First-principles data

- Zn3Se2Te in Pmm2: Stillinger-Weber (force field) bulk elastic modulus 74 GPa
- Mg2SiO4 in I-42d: GGA-PBEsol min. optical phonon freq. at Γ (imag. as negative) 120.1 cm^-1, lattice thermal conductivity (κxx + κyy + κzz)/3 at room temperature 7.382 W/(m K), lattice contribution to the thermal conductivity normal to the c axis at room temperature 7.545 W/(m K), phonon thermal conductivity along the c-axis at room temperature 7.056 W/(m K), isotopically pure lattice thermal conductivity κ_pure at room temperature, averaged over x, y and z 7.440 W/(m K) [experimental value: Mg2SiO4 (forsterite, Pnma): thermal conductivity 3.35 W/(m K) (298 K, substrate ceramic), thermal conductivity 5.03 W/(m K) (293 K), thermal conductivity 3.3 W/(m K) (ceramic)]
- FeB-type MnB in Pnma: GGA-PBEsol near-Fermi-level density of states (DOS, window half-width ≈ 0.2 eV) 0.608 states/eV per atom, spin polarization near the Fermi level 31.99 %, highest spin moment of any atom 1.762 μ_B
- Li2Ga in Cmcm, uniaxially strained by +2% along [010]: PET-MAD-S 1.6 (machine-learned potential) (remark: without LO-TO splitting) highest Γ-point phonon frequency 408 cm^-1
- Ce2N2Se in P-3m1, biaxially strained by -1% in the (0001) plane: r²SCAN min. optical phonon freq. at Γ (imag. as negative) 118.0 cm^-1
- SiC in I2_12_12_1: r²SCAN mean atomic volume 11.0 Å³ per atom [experimental value: SiC (R3m): volume 10.33 Å³/atom (diffraction)]
- VS2 in R3m: HSE06+D3(BJ) min. optical phonon freq. at Γ (imag. as negative) 239.3 cm^-1
- CaZn2Ge2 in C2/m, in the SrZn2Ge2 lattice: r²SCAN (remark: doubtful) resistivity ρ at 300 K 63.4 μΩ cm
- Hf2Al in P6_3/mmc: GGA-PBEsol min. optical phonon freq. at Γ (imag. as negative) 79.40 cm^-1, phonon-limited in-plane resistivity ρab at room temperature 44.99 μΩ cm, phonon-limited electrical resistivity ρc at room temperature 34.87 μΩ cm, electron-phonon coupling constant λ 0.544, electronic MFP λe (T = 300 K) 3.142 nm
- KNaSrSn in F-43m: GGA-PBEsol min. optical phonon freq. at Γ (imag. as negative) 86.76 cm^-1
- KFeF6 in R-3m: GGA-PBEsol (remark: without LO-TO splitting) highest Γ-point phonon frequency 665 cm^-1
- MnAlGe in I4mm: GGA-PBEsol crystal density 6.717 g/cm^3, average nearest-neighbor distance 2.511 Å, lattice parameter a 3.089 Å, cell length c 8.009 Å, mean Ge-site bond distance (CN = 14) 2.728 Å [experimental value: MnAlGe (tetragonal, P4/nmm): density 5.65 g/cm³]
- NbPtGe in P6_3mc: GGA-PBEsol (remark: without LO-TO splitting) highest Γ-point phonon frequency 233 cm^-1
- Pb2Zn3CdO6 in C2: HSE crystal density 8.488 g/cm^3, average nearest-neighbor distance 2.116 Å, lattice parameter a 5.481 Å, cell length b 10.96 Å, cell length c 5.486 Å, lattice parameter β (conventional cell) 103.5 degrees
- CaPbTe2 in R-3m: HSE calculated VBM–CBM gap 2.04 eV
- BeMn3O6 in R3: r²SCAN total magnetic moment per atom 0.10 μB/atom
- Ta4CN in C2/m: HISS mean atomic volume 13.4 Å³ per atom
- Ti4RuCu3 in P4mm: GGA-PBEsol bulk elastic modulus 154 GPa
- Na2MgSiS4 in I-42m: GGA-PBEsol mean atomic volume 19.6 Å³ per atom
- Ti5VNiPd in Pmm2, biaxially strained by +3% in the (100) plane: GGA-PBEsol min. optical phonon freq. at Γ (imag. as negative) 137.1 cm^-1
- CaLaS2 in P4/mmm: PET-MAD-S 1.6 (machine-learned potential) bulk elastic modulus 75 GPa
- Zn2TeSe in Cm, biaxially strained by +1.6% in the (001) plane: Stillinger-Weber (force field) mean atomic volume 33.5 Å³ per atom
- Nb4Rh4Sn3Sb in P-43m: SOGGA calculated VBM–CBM gap 0.00 eV
- CaCd2ZnSe4 in R3m: PET-MAD-S 1.6 (machine-learned potential) mean atomic volume 28.8 Å³ per atom